Calculated properties

Task: estimate the DFT (PBEsol) result for SrYInSnO6 (space group R3) (remark: without LO-TO splitting).
Answer: top zone-centre optical mode 623 cm^-1

Task: estimate the r2SCAN+D3(BJ) result for ZnAsS3 (space group C2/m) (+1.5% biaxial strain parallel to (001), zero out-of-plane strain).
Answer: strain energy Es 4.409 meV/atom and mean in-plane stress σ∥ (positive = tensile) 2.209 GPa

Q: What does HSE06 hybrid DFT give for GaCuHf (space group Immm)?
A: The electronic density of states near the Fermi level (within about 0.2 eV) is 0.421 states/eV per atom.

Task: estimate the DFT (PBEsol) result for AlRu3Ti2 (space group P4/mmm).
Answer: basal-plane resistivity due to electron-phonon scattering at room temperature 9.573 μΩ-cm, c-axis electron-phonon resistivity at room temperature 10.22 μΩ-cm, λ 0.269 and electronic mean free path ℓ at room temperature 15.01 nm

Q: What does DFT (PBEsol) give for Ru2RhNiAl4 (space group Pmm2) (-3% uniaxial strain along [100])?
A: The strain energy Es is 10.37 meV/atom and the stress along the uniaxial loading direction (positive for tension) is -8.627 GPa.

Task: estimate the r2SCAN meta-GGA result for Al2AuTi (space group P4/mmm).
Answer: electronic density of states near the Fermi level (within about 0.2 eV) 0.436 states/eV per atom, mean Fermi velocity ⟨vF⟩ 5.328 10⁵ m/s, direction-averaged ωp 4.776 eV, bare in-plane plasma frequency ωp,ab 4.572 eV, intraband plasma frequency ωp (E ∥ c) 5.160 eV and product of resistivity and electron mean free path, averaged over directions 12.78 10⁻¹⁶ Ω m²

Q: What does HSE06 hybrid DFT give for Zn4Mo (space group Im-3m)?
A: The electronic density of states near the Fermi level (within about 0.2 eV) is 0.475 states/eV per atom, the spin polarization near the Fermi level is -42.57 % and the max. atomic spin moment ms is 2.533 μB.

Task: estimate the r2SCAN meta-GGA result for ordered Cs0.5Rb0.5HS (space group Pm).
Answer: static εr 6.5

Q: What does LAK give for BaIrPdO6 (space group P312) (-2.4% biaxial strain in the (0001) plane)?
A: The total magnetic moment per atom is 0.33 Bohr magnetons per atom.

Q: What does rVV10 give for TiZrHfSe6 (space group P3m1) (remark: without LO-TO splitting)?
A: The top zone-centre optical mode is 257 cm^-1.

Q: What does RS-DDH give for CdZnSi2SbP3 (space group P1) (at 8 GPa)?
A: The computed Eg (direct) is 1.353 eV.

Q: What does r2SCAN meta-GGA give for InGa2BSb4 (space group Pm) (+3% biaxial strain in the (001) plane) (remark: without LO-TO splitting)?
A: The top zone-centre optical mode is 483 cm^-1.

Task: estimate the PBEsol+DMFT result for MnSnF6 (space group Fm-3m) (remark: not the ground state).
Answer: largest persistent d-electron local moment in the paramagnet 4.915 μB and instantaneous d-shell moment (maximum over sites) 4.924 μB

Experimentally, YPd2Sn (Fm-3m) has a volume of 18.96 Å³/atom (diffraction).
Q: What does HSE06 hybrid DFT give for YPd2Sn (space group Fm-3m)?
A: The atomic volume is 19.2 Å3/atom.

As measured, CdS (wurtzite, P63mc) has a formation enthalpy of -144.3 kJ/mol (298 K).
Task: estimate the r2SCAN+rVV10 result for CdS (space group P3_221) (remark: doubtful).
Answer: formation energy -0.80 eV per atom

In the lab, MoCaO4 (I41/a) shows a formation enthalpy of -369.5 kcal/mol, or -2.671 eV/atom (298 K).
Task: estimate the DFT-LDA result for scheelite-type MoCaO4 (space group I4_1/a).
Answer: formation energy -2.91 eV per atom

Task: estimate the HSE06 hybrid DFT result for NiRh2TiB (space group P4/mmm).
Answer: c13 114.5 GPa, c33 374.6 GPa, c44 52.27 GPa, max. atomic spin moment ms 0.896 μB, νH 0.329 and isotropic aggregate VP 5.978 km/s

Q: What does DFT (PBEsol) give for PbSc (space group Cmcm)?
A: The electronic density of states near the Fermi level (within about 0.2 eV) is 0.633 states/eV per atom and the mean Fermi velocity ⟨vF⟩ is 4.122 10⁵ m/s.

Experiment gives unstrained SrO (Fm-3m) a volume of 17.01 Å³/atom (diffraction).
Q: What does SG4 give for rock-salt SrO (space group Fm-3m) (-0.5% uniaxial strain along [110])?
A: The atomic volume is 16.9 Å3/atom.

Task: estimate the r2SCAN+rVV10 result for Pt2SnTiSe8 (space group P2/m) (remark: doubtful: the gap is so narrow that the bands may be crossed or inverted).
Answer: computed energy gap 0.13 eV

Task: estimate the PET-MAD-S 1.6 (machine-learned potential) result for HgRa2SeO6 (space group Fm-3m).
Answer: Hill-averaged shear modulus GH 43.02 GPa, aggregate Young's modulus Y (VRH) 112.4 GPa, c11 149.1 GPa, c12 70.74 GPa, c44 45.80 GPa and νH 0.306

Q: What does HSE06 hybrid DFT give for Au2ThRb2Se4 (space group C2/m)?
A: The computed Eg (direct) is 1.627 eV.

Q: What does HSE06 hybrid DFT give for La4SiSeS2 (space group P2/m) (on the lattice of Y4SiSeS2)?
A: The electronic density of states near the Fermi level (within about 0.2 eV) is 0.278 states/eV per atom.

Q: What does DFT (PBEsol) give for Zn2CdBe2S5 (space group R3m) (P = 8 GPa)?
A: The static εr is 8.3.